r²SCAN+rVV10 run on InLa2 (P63/mmc), spin-paired calculation finished: formation enthalpy = -0.48 eV atom⁻¹
DFT (r2SCAN) run on Al2C4Ti2W (P63/mmc) finished: formation enthalpy = -0.45 eV atom⁻¹
r²SCAN+rVV10 run on INbO6 (P-421m) finished: formation enthalpy = -1.20 eV atom⁻¹
DFT (r2SCAN) run on B2 ScPt (Pm-3m) finished: formation enthalpy = -1.30 eV atom⁻¹ [experimental value: formation enthalpy = -1.086 eV/atom]